Formula  Space group  Case  experimental value  Theory  Remark  Average volume per atom [Å³/atom]
MnCoSi  Pnma  -  volume = 12.27 Å³/atom (diffraction)  DFT-r2SCAN  -  12.0
Ti2ZnN  P63/mmc  -  -  PET-OMAD-S (machine-learned potential)  -  12.7
body-centered cubic Au  -  -  Au (Fm-3m): volume = 16.88 Å³/atom (293 K, diffraction)  PBEsol+D3  -  17.0
B2 PtAl  Pm-3m  -  -  DFT-r2SCAN  -  14.4
BaCu2O2  I41/amd  -  volume = 16.48 Å³/atom (diffraction)  rigid-ion Morse (force field)  doubtful: it relaxed to a cell whose proportions differ from the given one's by over 8%  16.0
Mo2Fe3Co2Ni3  Pc  2 + 2 superlattice  -  DFT-r2SCAN  doubtful: it relaxed to a cell whose proportions differ from the given one's by over 8%  11.9
Sn2Zn2TeSSe2  P3m1  superlattice with 1/1 periodicity  -  r²SCAN+rVV10  -  27.6
Cs2BiSbS4  R3m  superlattice with 1/1 periodicity  -  DFT-r2SCAN  -  30.1
PtIn2  Fm-3m  -  volume = 21.37 Å³/atom (diffraction)  DFT-r2SCAN  -  22.0
NbMoC2  P63/mmc  -  -  PET-OMat-S (machine-learned potential)  -  11.1
Pt2Rh2CuAl3  Pmmm  1 + 1 superlattice  -  DFT-PBEsol  -  13.6
Li2AgSb  F-43m  -  volume = 17.83 Å³/atom (diffraction)  DFT (LDA)  -  17.1